Computed values

| formula | symmetry | system | theory | remark | result | experimental value |
|---|---|---|---|---|---|---|
| GaAl2P2As | I-4m2 | - | mBEEF | - | formation energy -0.63 eV per atom | - |
| LaSiAl | P6₃/mmc | - | DFT (PBEsol) | - | mass density 4.824 g/cc; ⟨dNN⟩ 2.712 angstrom; a-axis lattice constant 4.224 angstrom; c-axis lattice parameter 8.644 angstrom; mean Si-site bond distance (CN = 3) 2.439 angstrom | - |
| GaAl₂P₃ | I-4m2 | -2% isotropic strain within the (001) plane | PBEsol+D3(BJ) | - | strain energy Es 6.870 meV/atom; avg. in-plane stress (+ = tension) -2.784 GPa | - |
| chalcopyrite MgSiAs₂ | I-42d | -1.5% isotropic strain within the (001) plane | DFT-LDA | - | strain energy Es 2.252 meV/atom; avg. in-plane stress (+ = tension) -1.056 GPa | - |
| SrLi₂S₂ | P-3m1 | - | rev-vdW-DF2 | - | mean atomic volume 20.2 Å³/atom | - |
| MnFeNiGa | Imm2 | - | PET-OMat-S (machine-learned potential) | - | maximum zone-centre vibrational frequency of the computational cell 281.0 1/cm | - |
| In₅N₂P₂As | R3m | - | MACE-MPA-0 (machine-learned potential) | without LO-TO splitting | maximum zone-center phonon frequency (no LO-TO splitting) 521 1/cm | - |
| Cs₃Au₂I | Immm | -3% uniaxial deformation along [001], cell otherwise fixed | r2SCAN meta-GGA | without LO-TO splitting | maximum zone-center phonon frequency (no LO-TO splitting) 83 1/cm | - |
| Ga₄N₃As | P3m1 | +1.5% isotropic strain within the (10-10) plane | HSE12 | - | density of states N(E) averaged over approximately EF ± 0.2 eV 0.049 states/eV per atom | - |
| NiCu₃ | Cmmm | - | DFT-LDA | doubtful: it includes the strain energy of another functional's geometry | formation energy 0.01 eV per atom | - |
| Sc₂Se₂Te | Immm | - | HSE06 hybrid DFT | without LO-TO splitting | maximum zone-center phonon frequency (no LO-TO splitting) 262 1/cm | - |
| Cs₂MgI₃Cl | Immm | - | r2SCAN meta-GGA | - | mean atomic volume 41.9 Å³/atom | - |
| Zr₄PdAg | I422 | - | HSE06 hybrid DFT | - | mean atomic volume 20.6 Å³/atom | - |
| MgCdHg4Te6 | P3m1 | +0.5% biaxial strain in the (0001) plane | MN15 | - | calculated smallest valence-to-conduction band gap at the same k-point 1.200 eV | - |
| Sn2HfS2Se4 | P3m1 | - | HSE06+D3(BJ) | - | formation energy -0.89 eV per atom | - |
| SnZrBr₆ | R-3 | - | DFT (PBEsol) | - | lowest zone-center optical phonon frequency (negative if imaginary) 37.04 1/cm; ⟨ε∞⟩ 6.209; static refractive index n(0) averaged over directions 2.492 | - |
| HfZrN₂Se | C2/m | - | DD-RSH-CAM | - | calculated bandgap energy 1.34 eV | - |
| SnPt₃S₈ | C2/m | with the lattice vectors of SnPt₃Se₈ | r2SCAN+D3(BJ) | - | lowest zone-center optical phonon frequency (negative if imaginary) 16.77 1/cm | - |
| Zn2Cd2SeS3 | P1 | - | r2SCAN meta-GGA | - | static dielectric constant 10.6 | - |
| GaNbO₄ | I-4 | - | HSE06 hybrid DFT | - | mean atomic volume 24.8 Å³/atom | GaNbO4 (C2): volume 12.59 Å³/atom (diffraction) |
| TeSe₂ | P4₁2₁2 | - | OFR2 | - | mean atomic volume 30.0 Å³/atom | - |
| HfTa₂Mo | P4/mmm | with the lattice vectors of TiTa₂Mo | HSE06 hybrid DFT | - | density of states N(E) averaged over approximately EF ± 0.2 eV 0.914 states/eV per atom; average vF 5.378 10⁵ m/s | - |
| Ag₂PdSn | P4/mmm | - | PET-OMAD-S (machine-learned potential) | - | shear modulus (VRH average) 15.82 GPa; VRH-averaged elastic modulus E 45.38 GPa; maximum zone-centre vibrational frequency of the computational cell 178.0 1/cm; Poisson's ratio νH in the Hill approximation 0.434 | - |
| CuAlSe₂ | Pm | under 0.5 GPa pressure | MACE-MPA-0+D3(BJ) (machine-learned potential) | - | lowest zone-center optical phonon frequency (negative if imaginary) 62.56 1/cm | - |